Computed values

In experiments on BN (hexagonal (α-BN), P63/mmc), the band gap is 6.0 eV (approximate). vdW-DF-cx predicts that w-boron nitride [No. 186] has a computed widest gap in the density of states around EF of 5.224 eV and a computed HOMO-LUMO energy gap ΔEHL of 5.224 eV.

DFT (PBEsol) gives HfSc5FeSb2 [Amm2] an electronic DOS in a window of about ±0.4 eV centered on the Fermi energy of 0.977 states/eV per atom and an E_mix (ref. Sc6FeSb2 and Hf6FeSb2, both P-62m) of 32.72 meV per atom.

r2SCAN meta-GGA gives WMoSSe3 [Cm] a computed widest gap in the density of states around EF of 0.926 eV and a computed HOMO-LUMO energy gap ΔEHL of 0.926 eV.

r2SCAN+D3(BJ) predicts that WMoS3Se [No. 8] has a volume of 18.6 Å^3/atom.

rigid-ion Morse (force field) gives Al4GeO8 [No. 12] a volume of 9.6 Å^3/atom.

r2SCAN meta-GGA predicts that the (100) surface of rammelsbergite (NiAs2) [Pnnm] (9.3 Å film) (remark: doubtful: it includes the strain energy of another functional's geometry) has a γ_surf of 1.33 J m⁻².

DFT (PBE) gives a (001)-oriented tetragonal scheelite bismuth vanadate surface (8.7 Å slab) (remark: doubtful: it includes the strain energy of another functional's geometry) a γ_surf of 0.46 J m⁻².

r2SCAN meta-GGA gives BaSrTi2O6 [P4/mmm] a volume of 12.3 Å^3/atom.

In the lab, RuAl (Pm-3m) shows a formation enthalpy of -109 kJ/mol, or -0.5649 eV/atom (calorimetry). r2SCAN meta-GGA predicts that B2 ruthenium aluminide [No. 221] (remark: doubtful: it includes the strain energy of another functional's geometry) has a ΔHf of -0.71 eV/atom.

rigid-ion Morse (force field) predicts that SnSiO4 [No. 109] (remark: doubtful: the cell and its end members may not have kept one structure) has an E_mix (ref. SnO2 and SiO2, both P42/mnm) of 109 meV per atom.

r2SCAN+D3(BJ) predicts that As_S (next to 3 Mo) in TiMoS2Se2 [No. 156] (dopant: As, 12.5%) has an electronic DOS in a window of about ±0.4 eV centered on the Fermi energy of 0.371 states/eV per atom.

DFT (PBEsol) predicts that Hg4Te3Se [No. 215] has a bulk modulus B0 of 44 GPa.

Experimentally, CdCl2 (R-3m) has a formation enthalpy of -391.5 kJ/mol (C19, 298.15 K). PET-OMAD-S+D3(BJ) (machine-learned potential) predicts that CdCl2 [R-3m] has a ΔHf of -1.17 eV/atom.

r2SCAN meta-GGA predicts that a neutral C vacancy (site 3 of 3) in ZrTa5C6 [P-3m1] (36-atom cell) has an electronic DOS in a window of about ±0.4 eV centered on the Fermi energy of 0.283 states/eV per atom.

optB88-vdW gives P_Se in ZrSnS2Se2 [No. 10] (dopant: P, 12.5%) an electronic DOS in a window of about ±0.4 eV centered on the Fermi energy of 0.239 states/eV per atom.

DFT (PBEsol) predicts that Bi_Cd (site 2 of 3) in Cd5ZnSe6 [No. 146] (1/10 substitution) (remark: doubtful) has a unit-cell edge length c of 20.88 angstrom.

DFT (PBE) gives PtTe [P63/mmc] (remark: doubtful) an average Fermi velocity of 6.465 10⁵ m/s.

DFT-LDA gives neutral V_O (site 3 of 6) in Ba2SrTi3O9 [No. 99] (30-atom simulation cell) an average displacement of first-nearest-neighbor atoms away from the defect site of 0.108 angstrom and a maximum change in position of a host atom of 0.119 angstrom.

DFT (PBE) predicts that a (100)-oriented TiPtSi2 surface [No. 31] (7.1 Å slab) has a mean distance to the closest neighbouring atom of 2.428 angstrom, an extent of the slab's atomic coordinates along the surface normal of 5.621 angstrom and a closest atom–atom distance of 2.373 angstrom.

When AgInS2 (R-3m) is measured, the volume is 19.76 Å³/atom (diffraction). DFT (PBEsol) gives silver indium sulfide [No. 12] a volume of 19.2 Å^3/atom.

optB88-vdW predicts that a sheet of Pt2STe [R3m] (1 layer) (remark: doubtful: it includes the strain energy of another functional's geometry) has a ΔHf of -0.13 eV/atom.

r2SCAN meta-GGA gives a (110)-oriented half-Heusler yttrium platinum antimonide surface (9.2 Å slab) a mean distance to the closest neighbouring atom of 2.754 angstrom, an extent of the slab's atomic coordinates along the surface normal of 7.236 angstrom and a closest atom–atom distance of 2.681 angstrom.

r2SCAN meta-GGA predicts that Th2Cd [No. 140] (remark: doubtful: the k-mesh, or the interpolation on it, may be too coarse) has a unit-cell edge length a of 7.967 angstrom and a unit-cell edge length c of 5.632 angstrom.

HSE06@PBE predicts that a (100)-oriented CsLiBr2 surface [No. 129] (13.1 Å slab) has an electron affinity (EA) of 1.51 eV.